Computed values

Within EAM (force field), Ta6AgAu3 (space group Amm2) (remark: doubtful: it relaxed to a cell whose proportions differ from the given one's by over 8%) is found to have a volume of 18 Å^3/atom.
Within BEEF-vdW, tetragonal Sn2In4SeS (space group I-4) is found to have a volume of 35 Å^3/atom.
Within LDA, tetragonal TiGeO4 (space group I-4m2) is found to have a volume of 11 Å^3/atom.
HfCoNiSi3 (space group R3m) was studied in HSE06, where its volume equals 14 Å^3/atom.
In the lab, unstrained SnHgK2Se4 (I-42m) shows a volume of 28.27 Å³/atom (diffraction). tetragonal SnHgK2Se4 (space group I-42m) (biaxially strained by +1.5% in the (001) plane) was studied in r²SCAN, where its volume equals 30 Å^3/atom.
Within PBEsol, rhombohedral SiB (space group R3m) is found to have a volume of 10 Å^3/atom.
monoclinic AsPTe3 (space group Cm) was studied in PET-OMat-S+D3(BJ) (machine-learned potential), where its volume equals 26 Å^3/atom.
monoclinic Sn2Li2KCsS4 (space group Cm) was studied in HSE06, where its volume equals 29 Å^3/atom.
monoclinic InPd2F8 (space group C2/m) (under uniaxial strain of -1% in the [010] direction) was studied in HSE06, where its volume equals 14 Å^3/atom.
In experiments on unstrained HgTe (F-43m), the volume is 33.85 Å³/atom (diffraction). tetragonal HgTe (mercuric telluride) (space group P42/mnm) (biaxially strained by +0.5% in the (001) plane) was studied in r²SCAN+rVV10, where its volume equals 37 Å^3/atom.
In experiments on unstrained CuNbO3 (C2/m), the volume is 13.54 Å³/atom (diffraction). Within PBEsol, CuNbO3 (space group C2/m) (+1.6% biaxial strain in the (001) plane) is found to have a volume of 14 Å^3/atom.
trigonal Ga3InTe2S2 (space group P3m1) (at p = 6 GPa) was studied in LDA, where its volume equals 23 Å^3/atom.